## brownmillerite Ca2Al2O5
Boltzmann equation in r2SCAN results
r2SCAN BTE coherent share of κ_lat at 300 K: 16.16 %
highest-to-lowest directional ratio of lattice thermal conductivity κl at 300 K obtained by solving the BTE with r2SCAN force constants: 1.34
smallest principal value of the lattice thermal conductivity tensor at 300 K from the Boltzmann transport equation with r²SCAN: 4.64 W/mK
mean fractional phonon linewidth ⟨Γ/ω⟩ at T = 300 K from r²SCAN: 3.7 %
orientation-averaged phonon thermal conductivity at 300 K from r²SCAN Boltzmann transport calculations: 5.46 W/mK

## ZnBe3Te4 [P-43m, #215]
Boltzmann equation in r2SCAN results
r2SCAN BTE coherent share of κ_lat at 300 K: 0.72 %
highest-to-lowest directional ratio of lattice thermal conductivity κl at 300 K obtained by solving the BTE with r2SCAN force constants: 1.00
smallest principal value of the lattice thermal conductivity tensor at 300 K from the Boltzmann transport equation with r²SCAN: 24.36 W/mK
r2SCAN Boltzmann-equation mean phonon linewidth relative to frequency at 300 K: 0.46 %
orientation-averaged phonon thermal conductivity at 300 K from r²SCAN Boltzmann transport calculations: 24.36 W/mK
isotropically averaged lattice contribution to the thermal conductivity for a crystallite size of 20 nm at 300 K (DFT, r2SCAN): 4.3 W/mK

## BiS2 [C2/m, #12]
Boltzmann equation in r2SCAN+rVV10 results
r2SCAN BTE coherent share of κ_lat at 300 K: 12.00 %
highest-to-lowest directional ratio of lattice thermal conductivity κl at 300 K obtained by solving the BTE with r2SCAN force constants: 3.52
smallest principal value of the lattice thermal conductivity tensor at 300 K from the Boltzmann transport equation with r²SCAN: 0.70 W/mK
r2SCAN Boltzmann-equation mean phonon linewidth relative to frequency at 300 K: 4.20 %
orientation-averaged phonon thermal conductivity at 300 K from r²SCAN Boltzmann transport calculations: 1.60 W/mK

## pyrochlore La2Hf2O7
Boltzmann equation in r2SCAN results
r2SCAN BTE coherent share of κ_lat at 300 K: 21.06 %
highest-to-lowest directional ratio of lattice thermal conductivity κl at 300 K obtained by solving the BTE with r2SCAN force constants: 1.00
lowest directional κL at 300 K (r2SCAN): 2.80 W/mK
r2SCAN Boltzmann-equation mean phonon linewidth relative to frequency at 300 K: 4.14 %
orientation-averaged phonon thermal conductivity at 300 K from r²SCAN Boltzmann transport calculations: 2.75 W/mK

## KTP-type KGa(PO4)F
Boltzmann equation in r2SCAN results
r2SCAN BTE coherent share of κ_lat at 300 K: 33.33 %
r2SCAN Boltzmann-equation mean phonon linewidth relative to frequency at 300 K: 2.50 %
average κL (r2SCAN, 300 K): 1.8 W/mK

## ScSbO4 [I41md]
Boltzmann equation in r2SCAN results
r2SCAN BTE coherent share of κ_lat at 300 K: 2.04 %
highest-to-lowest directional ratio of lattice thermal conductivity κl at 300 K obtained by solving the BTE with r2SCAN force constants: 1.20
smallest principal value of the lattice thermal conductivity tensor at 300 K from the Boltzmann transport equation with r²SCAN: 18.39 W/mK
r2SCAN Boltzmann-equation mean phonon linewidth relative to frequency at 300 K: 1.09 %
orientation-averaged phonon thermal conductivity at 300 K from r²SCAN Boltzmann transport calculations: 19.61 W/mK

## diamond (C)
Boltzmann equation in r2SCAN results
r2SCAN BTE coherent share of κ_lat at 300 K: 0.00 %
highest-to-lowest directional ratio of lattice thermal conductivity κl at 300 K obtained by solving the BTE with r2SCAN force constants: 1.00
smallest principal value of the lattice thermal conductivity tensor at 300 K from the Boltzmann transport equation with r²SCAN: 2320.69 W/mK
r2SCAN Boltzmann-equation mean phonon linewidth relative to frequency at 300 K: 0.00 %
average κL (r2SCAN, 300 K): 2320.7 W/mK
expt.: thermal conductivity 19.5 W/(cm K) (diamond, 300 K)

## monazite-type YPO4
Boltzmann equation in r2SCAN results
r2SCAN BTE coherent share of κ_lat at 300 K: 11.45 %
highest-to-lowest directional ratio of lattice thermal conductivity κl at 300 K obtained by solving the BTE with r2SCAN force constants: 1.16
smallest principal value of the lattice thermal conductivity tensor at 300 K from the Boltzmann transport equation with r²SCAN: 3.39 W/mK
r2SCAN Boltzmann-equation mean phonon linewidth relative to frequency at 300 K: 1.77 %
orientation-averaged phonon thermal conductivity at 300 K from r²SCAN Boltzmann transport calculations: 3.72 W/mK
isotropically averaged lattice contribution to the thermal conductivity for a crystallite size of 20 nm at 300 K (DFT, r2SCAN): 2.2 W/mK
expt.: YPO4 (I41/amd): thermal conductivity 12.02 W/(m K) (polycrystal, 98% dense, 293 K, from thermal diffusivity and specific heat)